In experiments on CaO (Fm-3m), the volume is 13.92 Å³/atom (300 K, diffraction). rigid-ion Morse (force field) gives calcium oxide (CaO) (P6₃/mmc, No. 194) a volume of 13.7 Å³/atom.
r2SCAN meta-GGA gives zirconium aluminum nitride (ZrAlN₂) (I4₁/amd, No. 141) (at the lattice parameters of NbAlN₂) a resistivity from phonons at 300 K (in the basal plane) of 11.17 μΩ cm, a resistivity from phonons at 300 K (along c) of 33.03 μΩ cm, an electron-phonon coupling constant λ of 0.411 and an electrons' mean free path at 300 K of 10.24 nm.
r2SCAN meta-GGA predicts that intermetallic TiRuAl (Cmcm, No. 63) has an energy of formation of -0.61 eV/atom.
As measured, SrCO3 (Pnma) has a longitudinal speed of sound of 5.3 km/s (isotropic average from Brillouin elastic constants). As measured, SrCO3 (strontianite (aragonite type), Pnma) has a shear modulus of 32 GPa (single crystal, 298 K, from single-crystal stiffnesses, Brillouin spectroscopy). GGA-PBEsol predicts that SrCO3 (P21/m) has a hole mass (harmonic mean over directions) of 1.934 m_e, a shear modulus (Hill average) of 27.65 GPa, a Young's modulus (Hill average) of 72.13 GPa, a highest zone-centre vibration of the computed cell of 1455 cm⁻¹, a Poisson's ratio (Hill average) of 0.304 and a longitudinal speed of sound in a polycrystal of 5.136 km/s.